DFT results

Task: estimate the DFT-r2SCAN result for MgRh3In2 in P4/mmm.
Answer: unit-cell edge length a 3.180 Å and lattice constant c 9.451 Å

Task: estimate the DFT-r2SCAN result for F11NaTiZr2 in #12.
Answer: unit-cell edge length a 9.206 Å, lattice parameter b 6.783 Å and lattice constant c 7.842 Å

Q: What does DFT-r2SCAN give for a C_B center in BFeNi in #62 (1 of 8 replaced)?
A: The unit-cell edge length a is 5.547 Å, the lattice parameter b is 3.081 Å, the lattice constant c is 6.305 Å, the average distance from the dopant site to its 9 nearest neighbors is 2.174 Å and the relative change in volume per atom is -0.595 %.

Q: What does DFT-PBEsol give for AgCoH6K2 in #164?
A: The unit-cell edge length a is 5.589 Å and the lattice constant c is 5.027 Å.

Q: What does DFT-r2SCAN give for a Ga_Al center (14-fold site) in Al2CuIr in #67 (1 of 24 replaced)?
A: The unit-cell edge length a is 5.077 Å, the lattice parameter b is 8.055 Å, the lattice constant c is 5.204 Å, the average distance from the dopant site to its 14 nearest neighbors is 2.766 Å and the relative change in volume per atom is 0.095 %.

Task: estimate the DFT-r2SCAN result for CuAuSn in I4/mmm.
Answer: unit-cell edge length a 4.120 Å, lattice constant c 12.79 Å, density 11.60 g cm⁻³, ⟨d_NN⟩ 2.685 Å and closest atom–atom distance 2.655 Å

Task: estimate the DFT-HSE06 result for a Ga_Ti center in CsNaO3Ti in #63 (1 of 8 replaced).
Answer: unit-cell edge length a 6.018 Å, lattice parameter b 11.35 Å, lattice constant c 5.606 Å, average distance from the dopant site to its 5 nearest neighbors 1.956 Å and relative change in volume per atom 0.027 %

Task: estimate the DFT-r2SCAN result for a P_S center (site 1 of 3) in a sheet of S3SnTeZr (1 of 18 replaced).
Answer: unit-cell edge length a 3.671 Å, lattice parameter b 6.684 Å, thickness excluding van der Waals radii 3.576 Å, average distance from the dopant site to its 3 nearest neighbors 2.540 Å and relative change in area per atom -0.507 %

Task: estimate the DFT-PBEsol result for Co2Pt3 in #139.
Answer: unit-cell edge length a 2.685 Å and lattice constant c 18.58 Å

Task: estimate the DFT-r2SCAN result for Co substituting for Ni in NbNi2Si2 in I4/mmm (1 in 10).
Answer: unit-cell edge length a 3.585 Å, lattice constant c 9.929 Å, average distance from the dopant site to its 4 nearest neighbors 2.234 Å and relative change in volume per atom 0.019 %

Q: What does DFT-PBEsol give for alpha-O4Sr2V in #139?
A: The unit-cell edge length a is 3.778 Å and the lattice constant c is 12.56 Å.
Measurements on it find a = 3.835, c = 12.565 Å (tetragonal K2NiF4-type, ceramic, powder diffraction).

Task: estimate the DFT-PBEsol result for zinc-blende BP in #216.
Answer: unit-cell edge length a 4.521 Å, density 3.003 g cm⁻³, ⟨d_NN⟩ 1.958 Å and mean P–neighbor distance (4 nearest neighbors) 1.958 Å
As measured, it has a = 4.538 Å (zinc blende, single crystal, 100 K, single-crystal XRD) and a density of 2.91 g/cm³ (zincblende).

Task: estimate the DFT-r2SCAN result for an I_Br center in rock-salt AgBr in #225 (1 of 16 replaced).
Answer: unit-cell edge length a 5.807 Å, average distance from the dopant site to its 6 nearest neighbors 2.968 Å and relative change in volume per atom 1.166 %

Task: estimate the DFT-r2SCAN result for a Pt_Ti center in C54-Si2Ti (1 of 12 replaced).
Answer: unit-cell edge length a 4.753 Å, lattice parameter b 8.260 Å, lattice constant c 8.524 Å, average distance from the dopant site to its 10 nearest neighbors 2.740 Å and relative change in volume per atom -0.091 %

Task: estimate the DFT-r2SCAN result for YbHO2 in P21/m.
Answer: unit-cell edge length a 4.228 Å, lattice parameter b 3.531 Å, lattice constant c 5.808 Å, density 8.364 g cm⁻³, ⟨d_NN⟩ 1.587 Å and lattice angle β of the conventional cell 109.3 degrees
In experiments on it, a = 5.87, b = 3.58, c = 4.27 Å (on the paper's own axes).

Q: What does DFT-HSE06 give for a K_Sc center in wolframite-type NbO4Sc (1 of 8 replaced)?
A: The unit-cell edge length a is 4.825 Å, the lattice parameter b is 5.735 Å, the lattice constant c is 5.177 Å, the average distance from the dopant site to its 6 nearest neighbors is 2.508 Å and the relative change in volume per atom is 3.241 %.